First-principles data

Calculations on TiTaC2 (P63/mmc) with r²SCAN yield a volume per atom of 10.8 A^3/atom.

Calculations on BaMnO2 (I-42d) with r2SCAN+rVV10 yield a volume per atom of 16.1 A^3/atom.

Calculations on Sr2NiFeO6 (P4/mmm) with r²SCAN yield a volume per atom of 11.0 A^3/atom.

Calculations on KNa2CuO2 (I4mm) with r²SCAN yield a volume per atom of 16.7 A^3/atom.

With GGA-PBE, we obtain for Rb2MnI6 (P-3m1) a volume per atom of 47.0 A^3/atom.

With r²SCAN, we obtain for TaWC2 (P63mc) a volume per atom of 10.8 A^3/atom.

With r2SCAN+rVV10, we obtain for LiFeI4 (P-42c) a volume per atom of 37.6 A^3/atom.

Calculations on Hf3GeO7 (R3m) with HSE yield a volume per atom of 11.4 A^3/atom.

Calculations on cubic Cu2S (no spin) with r²SCAN yield a volume per atom of 14.1 A^3/atom. When Cu2S (P43212) is measured, the volume is 15.02 Å³/atom (diffraction).

Calculations on K2FeGaO4 (Pc) with r2SCAN+U yield a volume per atom of 15.8 A^3/atom.

With r²SCAN, we obtain for TiMnAs (P4/nmm) a volume per atom of 14.4 A^3/atom.

With r²SCAN, we obtain for CuMg2Mn3O8 (Cm) a volume per atom of 10.3 A^3/atom.

With r²SCAN, we obtain for LuSiB (P-6m2) a volume per atom of 14.0 A^3/atom.

Calculations on NaCaMn2O4 (C2/m) with r²SCAN yield a volume per atom of 11.4 A^3/atom.

With GGA-PBE, we obtain for Li3U2N5 (Cmmm) a volume per atom of 13.2 A^3/atom.

Calculations on NiAlGe (F-43m) with GGA-PBE yield a volume per atom of 15.1 A^3/atom.